Simulation summary

crystal; symmetry; system; experimental value; theory; remark; result
monoclinic TaCl3; C2/m; -; -; revPBE; it relaxed far from the starting structure; "a-axis length 6.382 angstrom; b-axis lattice constant 10.024 angstrom; c 8.287 angstrom; lattice angle β 96.67 degrees"
tetragonal AgGaS2; -; -; C33 = 75.8 GPa (tetragonal, single crystal, 298 K), C44 = 24.1 GPa (chalcopyrite, Brillouin scattering), C66 = 30.8 GPa (chalcopyrite, Brillouin scattering); vdW-DF-cx; -; "elastic tensor component C33 78.7 GPa; elastic tensor component C44 16.4 GPa; elastic tensor component C66 31.6 GPa"
orthorhombic K2CuNbS4; Fddd; -; volume = 26.50 Å³/atom (diffraction); r2SCAN+D4; -; volume per atom 26 Å³/atom
half-Heusler HfNiSn; F-43m; -; band gap = 0.49 eV (roughly, above 200 K, from the activation of conduction, on a single crystal); HSE06+D3; -; calculated VBM–CBM gap 0.5 eV
monoclinic Rb4Ge(P2S6)2; C2/c; -; -; GGA-PBEsol; -; "a-axis length 12.248 angstrom; b-axis lattice constant 8.098 angstrom; c 23.590 angstrom; lattice angle β 100.43 degrees"
orthorhombic BaSO4; Pnma; -; -; HSEsol; -; calculated VBM–CBM gap 8.2 eV
CoP3; Im-3; -; bulk modulus = 152 GPa (skutterudite); HSEsol; -; compression modulus 173 GPa
hexagonal La5Ge3; P63/mcm; -; -; r2SCAN meta-GGA; -; La spin moment 0.15 μ_B
monoclinic KAsSe2; Cc; -; -; HSE06 hybrid DFT; -; "a-axis length 7.871 angstrom; b-axis lattice constant 11.233 angstrom; c 12.705 angstrom; lattice angle β 107.35 degrees"
spinel HgCr2Se4; -; -; a = 10.753 Å (spinel, 298 K); rev-vdW-DF2; -; a-axis length 10.818 angstrom
elpasolite Cs2NaBiCl6; -; -; -; GGA-PBE; -; E_f -1.7 eV per atom
α-Al2O3; R-3c; on the r2SCAN structure; band gap = 8.8 eV; r2SCANh; -; calculated minimum vertical gap between the valence and conduction bands 8.06 eV